When LuRbTe2 (space group I4/mcm) is calculated with SevenNet-0 (machine-learned potential), the ΔEf is -1.19 eV per atom.

When GeSi2O6 (space group C222) ((001) biaxial strain, ε = -1.5%) is calculated with rigid-ion Morse (force field), the elastic strain energy is 2.772 meV/atom and the avg. in-plane stress (+ = tension) is -2.000 GPa.

We ran PET-OMat-S (machine-learned potential) on Re3Fe3Pt2 (space group Amm2) (under uniaxial strain of -3% in the [001] direction) and found that its average volume per atom is 13.4 Å³ per atom.

We ran HSE03 on Ga4Sb3P (space group P-43m) (lattice fixed to that of In4Sb3P) and found that its calculated electronic band gap is 0.00 eV.

When Ta3W2C5 (space group I4/mmm) (at 2 GPa) is calculated with PBE, the average DOS within approximately ±0.2 eV of the Fermi level is 0.344 states/eV per atom.

We ran PBE on wurtzite AlN (space group P63mc) (at 6 GPa) and found that its me* is 0.31 m₀.

We ran PBEsol on NbCu (space group R-3m) and found that its average DOS within approximately ±0.2 eV of the Fermi level is 0.897 states/eV per atom and its avg. Fermi velocity vF is 5.194 10⁵ m/s.

When zinc-blende cadmium(II) sulfide (space group F-43m) is calculated with r2SCAN, the ΔEf is -0.82 eV per atom. As measured, it has a formation enthalpy of -147.6 kJ/mol (powder, 298 K, oxide melt drop solution calorimetry).